DFT results

Compound; Space group; Case; experiment; Method; Remark; Result
tetragonal PNbS4; I-4; (100) facet, 14.1 Å film; -; DFT-PBEsol; doubtful: the cells may differ in a second way, such as a distortion that only some of them made, so their differences needn't come from the stated change; computed band gap 0.00 eV
MgSiO3; R3c; -; "MgSiO3 (enstatite (orthorhombic), Pbca): size of the birefringence = 0.009; MgSiO3 (Pbca): electronic permittivity = 2.66 (along c, 60 K, polarised infrared reflectance); MgSiO3 (clinoenstatite): refractive index = 1.654 (at 589 nm, single listed index)"; DFT-PBEsol; -; "mean electronic relative permittivity 3.352; long-wavelength refractive index (mean over directions) 1.831; birefringence (extraordinary less ordinary index) 0.008"
monoclinic HfNbW4Zr2Si8; Pm; -; -; PET-OMat-S (machine-learned potential); -; "shear modulus (Hill average) 89.17 GPa; Young's modulus (Hill average) 230.0 GPa; highest zone-centre vibration of the computed cell 442.6 cm⁻¹; energy of mixing from HfW2ZrSi4 and NbW2ZrSi4 in the Pm structure -1.077 meV/atom; Poisson's ratio (Hill average) 0.290; longitudinal speed of sound in a polycrystal 5.656 km/s"
B2 RuTi; Pm-3m; (110) surface, 13.1 Å film; -; DFT-PBEsol; doubtful: it includes the strain energy of another functional's geometry; surface energy 2.86 J/m2
orthorhombic HfSnS4; Imma; -; -; DFT-PBEsol; -; bulk modulus 41 GPa
rhombohedral YScIn2N4; R-3m; (11-20) facet, 8.3 Å film; -; DFT-PBEsol; -; "mean distance to the nearest neighbour 2.214 Å; distance between the film's outermost nuclei 6.835 Å; shortest distance between two atoms 2.075 Å"
FeB-type TiSi; -; -; -; rVV10; -; density of states within about 0.2 eV of the Fermi level 0.314 states/eV per atom
ZnSe; -; (110)-cut slab, about 12 Å thick, with O for the outermost Se; -; HSE06@PBE; -; computed smallest direct gap 1.407 eV
SiC; P-6m2; -; SiC (4H, P63mc): band gap = 3.26 eV (below 5 K); DFT-PBE; -; computed band gap 0.59 eV
zinc-blende GaAs; -; (110) facet, 12.2 Å film; bulk GaAs (zincblende, F-43m): band gap = 1.4 eV; HSE06@PBE; -; computed smallest direct gap 1.458 eV
NbVC; P3m1; (11-20) surface, 4.5 Å film; -; DFT (LDA); -; density of states within about 0.2 eV of the Fermi level 0.888 states/eV per atom
CdHgS2; Cm; Cl substituting for S (site 1 of 6), 8.33% Cl; -; PBEsol+D3; -; computed gap between filled and empty levels 0.000 eV
Na3Y3Se2S4; P-1; -; -; TPSS; doubtful: it includes the strain energy of another functional's geometry; energy of mixing from NaYS2 and NaYSe2 in the R-3m structure 5.110 meV/atom
tetragonal HfZrSi2O8; I-4m2; -; -; PW91; -; "computed widest gap near the Fermi level 4.515 eV; computed gap between filled and empty levels 4.515 eV"
CdTe; -; (110)-cut slab, about 9 Å thick, with S for the outermost Te; -; PBEsol+D3(BJ); -; electron affinity 4.66 eV
hexagonal Ba3GaN3; P63/m; (0001) facet, 8.5 Å film; -; PBE0@PBE; -; electron affinity 1.78 eV